Simulation summary

Calculations on Ga2NAs (space group R3m) with MACE-MPA-0 (machine-learned potential) yield a volume of 17.3 Å³/atom.

With PBE, we obtain for rhombohedral Ag2TaNbO6 (space group R3) (under biaxial strain of +1% in the (11-20) plane) a volume of 12.6 Å³/atom.

With PBE, we obtain for hexagonal TiO2 (space group P63/mmc) a volume of 24.7 Å³/atom. Experimentally, TiO2 (P42/mnm) has a volume of 10.38 Å³/atom (diffraction).

With PBE, we obtain for tetragonal InGaN2 (space group P-4m2) a volume of 13.8 Å³/atom.

Calculations on TiMoCoAl (space group Pmmm) (-1.5% biaxial strain in the (010) plane) with PET-OMat-S (machine-learned potential) yield a volume of 13.8 Å³/atom.

With PBEsol, we obtain for trigonal Cd2ZnSe3 (space group P3m1) (under biaxial strain of +0.75% in the (11-20) plane) a volume of 26.4 Å³/atom.

Calculations on rhombohedral MgAg (space group R-3m) with LDA yield a volume of 17.5 Å³/atom. As measured, MgAg (Pm-3m) has a volume of 18.00 Å³/atom (diffraction).

Calculations on tetragonal GeSiO4 (space group I-4) (-1% [001] uniaxial strain) with PBEsol yield a volume of 15.4 Å³/atom.

With PBEsol, we obtain for orthorhombic VNbO4 (space group Pmma) (spin polarisation off) a volume of 16.7 Å³/atom.

Calculations on rhombohedral PbZnS2 (space group R-3m) with PBEsol yield a volume of 20.3 Å³/atom.

Calculations on Ga3AlAs3Sb (space group P3m1) with PET-OMat-S (machine-learned potential) yield a volume of 25.4 Å³/atom.

Calculations on Cd2SnZnO4 (space group Pmm2) (-1% uniaxial strain along [001]) with LDA yield a volume of 15.0 Å³/atom.

Calculations on orthorhombic WMo (space group Cmmm) with AM05 yield a volume of 15.5 Å³/atom.

Calculations on NbS (space group P-6m2) with PBEsol yield a volume of 15.1 Å³/atom. Measurements on NbS (P-6m2) find a volume of 15.55 Å³/atom (diffraction).

Calculations on trigonal CdHgSeTe (space group P3m1) with PBE yield a volume of 33.5 Å³/atom.

Calculations on hexagonal Na2S (space group P63/mmc) (pressurized to 4 GPa) with PBEsol+D3(BJ) yield a volume of 16.8 Å³/atom. When Na2S (Fm-3m) at ambient pressure is measured, the volume is 23.39 Å³/atom (diffraction).